{"compound": "hexagonal SiO2", "space_group": "P6_322", "system": "ε_biax = -0.75% in the (11-20) plane", "method": "non-SCC DFTB (tight binding)", "average volume per atom [A^3/atom]": 14.5, "lab value": "unstrained SiO2 (P3221): volume 12.54 Å³/atom (diffraction)"}
{"compound": "Fe3CoPt4", "space_group": "C2/m", "system": "-0.5% uniaxial strain along [001]", "method": "PET-OMat-S (machine-learned potential)", "average volume per atom [A^3/atom]": 13.8}
{"compound": "tetragonal TaVO5", "space_group": "I4mm", "method": "SevenNet-0 (machine-learned potential)", "average volume per atom [A^3/atom]": 17.6, "lab value": "TaVO5 (Pnma): volume 16.19 Å³/atom (diffraction)"}
{"compound": "hexagonal CoNi4Cu5", "space_group": "P-6m2", "method": "PBE", "remark": "doubtful", "average volume per atom [A^3/atom]": 11.4}
{"compound": "Co2FeIn", "space_group": "P4/mmm", "method": "PBEsol", "average volume per atom [A^3/atom]": 12.8, "lab value": "Co2FeIn (Fm-3m): volume 11.67 Å³/atom (diffraction)"}
{"compound": "Rb4CuPBr3", "space_group": "P-6m2", "system": "at 1 GPa", "method": "RPBE", "average volume per atom [A^3/atom]": 40.5}
{"compound": "monoclinic HfNiGeSi", "space_group": "Pm", "system": "ε_biax = +1.2% in the (001) plane", "method": "PBEsol", "average volume per atom [A^3/atom]": 15.5}
{"compound": "tetragonal TiMoRu2", "space_group": "P4/mmm", "method": "AM05", "average volume per atom [A^3/atom]": 14.2}
{"compound": "Sn4Ge3C", "space_group": "P-43m", "method": "CHGNet 0.3.0 (machine-learned potential)", "average volume per atom [A^3/atom]": 25.6}
{"compound": "InGa2P3", "space_group": "Cm", "system": "+0.75% uniaxial strain along [100]", "method": "PBEsol", "average volume per atom [A^3/atom]": 21.8}
{"compound": "trigonal Cu2AlGaS4", "space_group": "P-3m1", "method": "PBE", "average volume per atom [A^3/atom]": 19.4}
{"compound": "trigonal TiTaW2", "space_group": "P-3m1", "system": "ε_[11-20] = -1%, uniaxial", "method": "PBEsol", "average volume per atom [A^3/atom]": 16.1}
{"compound": "orthorhombic WMo", "space_group": "Cmmm", "method": "SCAN", "average volume per atom [A^3/atom]": 15.6}
{"compound": "trigonal Si6C5Ge", "space_group": "P3m1", "method": "rev-vdW-DF2", "average volume per atom [A^3/atom]": 12.3}
{"compound": "orthorhombic PdS2", "space_group": "Pbca", "method": "PBE+D3(BJ)", "average volume per atom [A^3/atom]": 18.2, "lab value": "volume 18.99 Å³/atom (diffraction)"}
{"compound": "tetragonal YAlO3", "space_group": "I4/mcm", "method": "PBEsol+D3(BJ)-ATM", "average volume per atom [A^3/atom]": 9.8, "lab value": "YAlO3 (P63/mmc): volume 12.34 Å³/atom (diffraction)"}
{"compound": "monoclinic VW2CN2", "space_group": "Cm", "method": "PBE", "average volume per atom [A^3/atom]": 9.8}
{"compound": "PbAl2ZrO6", "space_group": "R32", "method": "TPSS", "average volume per atom [A^3/atom]": 10.5}
{"compound": "B2 MnPd", "method": "PBE", "remark": "not the ground state", "average volume per atom [A^3/atom]": 15.2, "lab value": "volume 15.63 Å³/atom (diffraction)"}
{"compound": "AgTaO3", "space_group": "Cmcm", "method": "PBE", "average volume per atom [A^3/atom]": 17.8, "lab value": "AgTaO3 (R3c): volume 12.10 Å³/atom (diffraction)"}
{"compound": "trigonal GeTa2C2Sn", "space_group": "P3m1", "system": "ε_biax = -0.5% in the (0001) plane", "method": "MACE-MPA-0 (machine-learned potential)", "average volume per atom [A^3/atom]": 16.7}
{"compound": "rhombohedral LaIr3", "space_group": "R-3m", "method": "vdW-DF-cx", "average volume per atom [A^3/atom]": 18.3}
{"compound": "PdNiSi", "space_group": "P-62m", "method": "r2SCAN", "average volume per atom [A^3/atom]": 12.4}
{"compound": "tetragonal Ca2TeSe", "space_group": "P4/mmm", "method": "MACE-MPA-0 (machine-learned potential)", "average volume per atom [A^3/atom]": 29.8}